Calculated properties

Q: What does r2SCAN meta-GGA give for AgCuZnGeTe4 in I-4 (+1.5% biaxial strain in the (001) plane, other dimensions held) (remark: without LO-TO splitting)?
A: The highest zone-center phonon is 211 cm⁻¹.

Q: What does DFT (PBEsol) give for CuAgAl2Se2Te2 in P1 (remark: without LO-TO splitting)?
A: The highest zone-center phonon is 347 cm⁻¹.

Q: What does r2SCAN meta-GGA give for RhPt2Zn in Cmmm (-1.5% biaxial strain in the (001) plane) (remark: without LO-TO splitting)?
A: The highest zone-center phonon is 240 cm⁻¹.

Task: estimate the GFN1-xTB (tight binding) result for 3R-MoS2 in R3m (+3.6% shear deformation between [1-100] and [0001]) (remark: doubtful: it relaxed to a cell whose proportions differ from the given one's by over 8%; without LO-TO splitting).
Answer: highest zone-center phonon 403 cm⁻¹
In experiments on unstrained MoS2 (P63/mmc), the highest zone-centre phonon is 470 cm⁻¹ (300 K, infrared reflectivity).